CsRbPb2Cl3IBr2 (Pmm2) by rev-vdW-DF2 (remark: doubtful: it includes the strain energy of another functional's geometry) → mixing energy relative to Cs2Pb2Cl3IBr2 and Rb2Pb2Cl3IBr2 in the Pmm2 structure 1.062 meV/atom
monoclinic MnCoBi3Sb (Pm) by GGA-PBE → crystal density 9.913 g/cm³, mean NN distance 2.630 angstrom, lattice parameter a 5.842 angstrom, cell length b 3.627 angstrom, c 6.819 angstrom, lattice angle β of the conventional cell 90.85 °
ScAlO3 (R3c) by GGA-PBEsol → lattice parameter a 5.070 angstrom, c 13.14 angstrom, crystal density 4.085 g/cm³, mean NN distance 1.913 angstrom, mean nearest-neighbour (NN) distance of scandium for a coordination number of 6 2.126 angstrom; vs experiment: ScAlO3 (perovskite, Pnma): density 4.28 g/cm³
MgO, (10-10)-oriented film, thickness ≈ 14 Å by LDA → electron affinity 3.02 eV
YNbO4 (P21), neutral O vacancy (site 1 of 4), 24-atom cell, from the pure elements by GGA-PBEsol → formation enthalpy 5.54 eV
Ge2HfSi3N8 (Pm) by r²SCAN (remark: doubtful: it includes the strain energy of another functional's geometry) → mixing energy relative to GeSi2N4 and GeHf2N4 in the Pm structure 81.49 meV/atom
VW2N3 (Amm2), Sn substituting for W (site 1 of 2), 25% Sn by r²SCAN → lattice parameter a 2.852 angstrom, cell length b 2.866 angstrom, c 14.81 angstrom, average bond length at the dopant site (6 nearest neighbors) 2.244 angstrom, relative change in mean atomic volume 4.358 %
rhombohedral Cd4SeTe3 (R3m), Al at the Cd position (Al_Cd) (site 3 of 4), 1/16 substitution by GGA-PBEsol → lattice parameter a 4.527 angstrom, c 44.06 angstrom, average bond length at the dopant site (4 nearest neighbors) 2.560 angstrom, relative change in mean atomic volume -0.267 %
rhombohedral Sr2LaRuO6 (R-3) by optB88-vdW → V/N 15.0 Å^3/atom
orthorhombic BaCa2F6 (Immm) by PBE+D3 → computed minimum direct band gap 6.828 eV
monoclinic SnPtS2Se2 (Pm), two-dimensional (2D) nanosheet, 2-layer stack by HSE06@PBE (remark: doubtful) → valence band maximum below the vacuum level 5.80 eV
tetragonal Cs2FCl (P4/mbm) by GGA-PBEsol → mean clamped-ion dielectric constant 2.701, orientationally averaged refractive index in the long-wavelength limit 1.644, refractive index difference n_e − n_o 0.025
rocksalt HfN (Fm-3m), (110) facet, 11.3 Å thick layer by GGA-PBE → electronic DOS in a window of about ±0.2 eV centered on the Fermi energy 0.454 states/eV per atom
rhombohedral In5PAs4 (R3m), (11-20) facet, 8.6 Å thick layer by WC (remark: doubtful: it includes the strain energy of another functional's geometry) → surface energy 0.56 J m⁻²
tetragonal FeCu (P4/mmm), (110) facet, 5.2 Å thick layer by RPBE → computed VBM–CBM gap 0.00 eV
rhombohedral Bi2Te3 (R-3m), two-dimensional (2D) nanosheet, 1-layer by HSEsol → computed VBM–CBM gap 1.43 eV; vs experiment: Bi2Te3 (rhombohedral tetradymite, R-3m): band gap 0.14 eV (film, 10 layers, 300 K, ARPES)
trigonal Pt2HgTe3 (P-3m1) by r²SCAN → computed VBM–CBM gap 0.00 eV
InAlN2 (P3m1) by WC → computed largest E_g near the Fermi energy 0.906 eV, computed HOMO-LUMO gap 0.906 eV; vs experiment: Al0.5In0.5N (alloy, wurtzite, P63mc): optical gap 2.56 eV (film, sputtered on sapphire, degenerate n-type 10^20-10^21 cm-3, Burstein-Moss shifted)
monoclinic Mg2STe (Cm), (010) facet, 6.5 Å thick layer by HSE → computed minimum direct band gap 3.253 eV
Yb2SO (P4/mmm) by revTPSS → V/N 18.0 Å^3/atom
stishovite (SiO2) (P42/mnm) by r²SCAN → lattice parameter a 4.183 angstrom, c 2.673 angstrom, crystal density 4.266 g/cm³, mean NN distance 1.762 angstrom, separation of the closest pair of atoms 1.762 angstrom; vs experiment: a = 4.179, c = 2.665 Å (powder), density 4.2915 g/cm³ (rutile, 300 K)
rhombohedral Na5CuSb2 (R-3m) by GGA-PBEsol → hole effective mass (harmonic mean over directions) 0.420 m₀, highest zone-center phonon frequency of the computed cell 256.4 cm⁻¹
FeB-type HfSi, (001) facet, 7.9 Å thick layer by PBE+SOC → E_vac − E_F 4.04 eV
SrRuO3 (Cmcm), N substituting for O (5-fold site), 5.56% N by GGA-PBEsol → lattice parameter a 3.186 angstrom, cell length b 10.07 angstrom, c 7.411 angstrom, average bond length at the dopant site (2 nearest neighbors) 1.838 angstrom, relative change in mean atomic volume 0.528 %